We ran DFT (PBE) on TaNbC (space group No. 164) (+0.75% biaxial strain in the (11-20) plane) and found that its volume is 14.2 Å³ per atom.

We ran PBE+D3(BJ) on ordered Zr0.5Ti0.5Se2 (space group No. 10) and found that its computed band gap is 0.00 eV.

When GeSn2N4 (space group Pm) is calculated with PET-OMAD-S (machine-learned potential), the volume is 14.7 Å³ per atom.

When ordered AlSb0.25As0.75 (space group No. 215) is calculated with GFN1-xTB (tight binding), the lowest optical phonon at the zone centre (negative if imaginary) is 10.64 cm⁻¹.

We ran CHGNet 0.3.0 (machine-learned potential) on NaMnSb (space group No. 129) (-2% uniaxial strain along [110]) and found that its energy relative to the unstrained cell is 1.073 meV/atom and its uniaxial stress, positive in tension is -0.684 GPa.

We ran PET-OMAD-S (machine-learned potential) on zincblende indium monophosphide and found that its volume is 25.4 Å³ per atom. Measurements on InP (F-43m) find a volume of 25.41 Å³/atom (diffraction).

When LaTeCl (space group No. 186) is calculated with PBE+D3(BJ), the lowest optical phonon at the zone centre (negative if imaginary) is 44.93 cm⁻¹, the mean electronic relative permittivity is 6.377 and the long-wavelength refractive index (mean over directions) is 2.525.

We ran DFT (PBEsol) on Ta3NbN4O4 (space group Cm) (remark: doubtful) and found that its hole mass (harmonic mean over directions) is 1.134 m_e.

We ran HSE06@PBE on rutile germanium(IV) oxide (space group No. 136) (-1% biaxial strain in the (001) plane) and found that its computed smallest direct gap is 3.536 eV. When unstrained GeO2 (rutile, P42/mnm) is measured, the band gap is 4.68 eV.

When Ge2SbGaS5 (space group No. 156) is calculated with rev-vdW-DF2, the volume is 20.7 Å³ per atom.

We ran rev-vdW-DF2 on ordered GeS0.125Se0.5Te0.375 (space group No. 6) (+4.5% uniaxial strain along [010], other dimensions held) and found that its electron effective mass is 0.34 electron masses.

When Ge9Si2C5 (space group No. 6) is calculated with PET-MAD-S 1.6 (machine-learned potential), the shear modulus (Hill average) is 31.63 GPa, the Young's modulus (Hill average) is 83.85 GPa, the Poisson's ratio (Hill average) is 0.325, the longitudinal speed of sound in a polycrystal is 5.014 km/s, the transverse speed of sound in a polycrystal is 2.551 km/s and the elastic Debye temperature is 334.8 K.

When MgCd2CoO4 (space group No. 160) is calculated with DFT (PBEsol) (remark: not the ground state), the density is 5.622 g/cm³, the mean distance to the nearest neighbour is 2.004 Å, the lattice constant a is 3.347 Å, the lattice constant c is 33.98 Å and the mean distance from the Co site to its 4 nearest neighbours is 1.974 Å.

We ran PW91 on a 2D sheet of HfSnS4 and found that its electron affinity is 6.32 eV.

We ran PBE+D3(BJ) on ordered InTe0.5Se0.25S0.25 (space group No. 156) (-1.5% biaxial strain in the (0001) plane) and found that its lattice constant a is 4.076 Å, its lattice constant c is 16.94 Å, its density is 5.623 g/cm³, its mean distance to the nearest neighbour is 2.708 Å, its shortest distance from Te to its first shell of neighbours is 2.796 Å and its longest distance from Te to its first shell of neighbours is 2.800 Å.

When a sheet of Bi3SbSe6 is calculated with DFT-LDA, the electron affinity is 5.27 eV.